{"formula": "orthorhombic Cs2FH2I3", "sg": "Fmm2", "xc": "DFT-HSE06", "average volume per atom [Å3/atom]": 41}
{"formula": "tetragonal CuO4Sr2", "sg": "I4/mmm", "xc": "optB86b-vdW", "average volume per atom [Å3/atom]": 13}
{"formula": "hexagonal B2Co3Y", "sg": "P6/mmm", "case": "at 5 gigapascals", "xc": "TM", "average volume per atom [Å3/atom]": 10, "expt.": "B2Co3Y (P6/mmm) at ambient pressure: volume = 11.18 Å³/atom (diffraction)"}
{"formula": "CsK2Br3", "sg": "Immm", "case": "at 2 GPa", "xc": "MACE-MPA-0 (machine-learned potential)", "average volume per atom [Å3/atom]": 37}
{"formula": "Li2AcAlSe3S", "sg": "Cm", "xc": "DFT-PBEsol", "average volume per atom [Å3/atom]": 22}
{"formula": "Be3ZnSe4", "sg": "P-43m", "case": "at 2.5 GPa", "xc": "optB88-vdW", "average volume per atom [Å3/atom]": 18}
{"formula": "LuBiV2O8", "sg": "I-4m2", "xc": "DFT (LDA)", "average volume per atom [Å3/atom]": 13}
{"formula": "CsIn4Br5", "sg": "I4/m", "xc": "vdW-DF3-opt2", "average volume per atom [Å3/atom]": 38}
{"formula": "rhombohedral GaZn3", "sg": "R-3m", "xc": "DFT-PBEsol", "average volume per atom [Å3/atom]": 15}
{"formula": "rhombohedral PSi", "sg": "R3m", "xc": "r2SCAN+D3(BJ)", "average volume per atom [Å3/atom]": 20, "expt.": "PSi (Cmc21): volume = 20.64 Å³/atom (293 K, diffraction)"}
{"formula": "rhombohedral Ag2As3CuSr3", "sg": "R32", "xc": "DFT-HSE06", "average volume per atom [Å3/atom]": 25}
{"formula": "orthorhombic Mo5Ti3", "sg": "Fmmm", "xc": "PET-MAD-S 1.6 (machine-learned potential)", "average volume per atom [Å3/atom]": 16}
{"formula": "tetragonal Br4Cs2I2MnSr", "sg": "I4/mmm", "xc": "r2SCAN+rVV10", "average volume per atom [Å3/atom]": 38}
{"formula": "monoclinic GaS3Sc", "sg": "P21/m", "xc": "r2SCAN+D3(BJ)", "average volume per atom [Å3/atom]": 23}
{"formula": "CuPt-ordered Ga0.5Al0.5As", "sg": "R3m", "case": "at 0.5 gigapascals", "xc": "vdW-DF3-opt2", "average volume per atom [Å3/atom]": 23}
{"formula": "cubic AsMgPd2", "sg": "Fm-3m", "xc": "DFT-PBEsol", "average volume per atom [Å3/atom]": 15}
{"formula": "rhombohedral AgAl2Ba", "sg": "R-3m", "xc": "DFT-r2SCAN", "average volume per atom [Å3/atom]": 27}
{"formula": "tetragonal BCCo2In2Ni4", "sg": "I4/mmm", "xc": "r2SCAN+rVV10", "average volume per atom [Å3/atom]": 11}
{"formula": "orthorhombic In2Sr", "sg": "Imma", "xc": "SevenNet-0 (machine-learned potential)", "average volume per atom [Å3/atom]": 31}
{"formula": "tetragonal Ba2BrClF2", "sg": "P4mm", "xc": "PET-MAD-S 1.6 (machine-learned potential)", "average volume per atom [Å3/atom]": 25}
{"formula": "rhombohedral C7Si4Ti3", "sg": "R3m", "xc": "DFT-HSE06", "average volume per atom [Å3/atom]": 11}
{"formula": "Cs2LiScCl6", "sg": "P-3m1", "xc": "DFT-r2SCAN", "average volume per atom [Å3/atom]": 29, "expt.": "Cs2LiScCl6 (R-3m): volume = 27.66 Å³/atom (diffraction)"}
{"formula": "Sr2Nb2Se7", "sg": "Cmc21", "xc": "DFT-PBEsol", "average volume per atom [Å3/atom]": 26}
{"formula": "tetragonal AuLa2LiO2Se2", "sg": "P-4m2", "xc": "MACE-MPA-0 (machine-learned potential)", "average volume per atom [Å3/atom]": 19}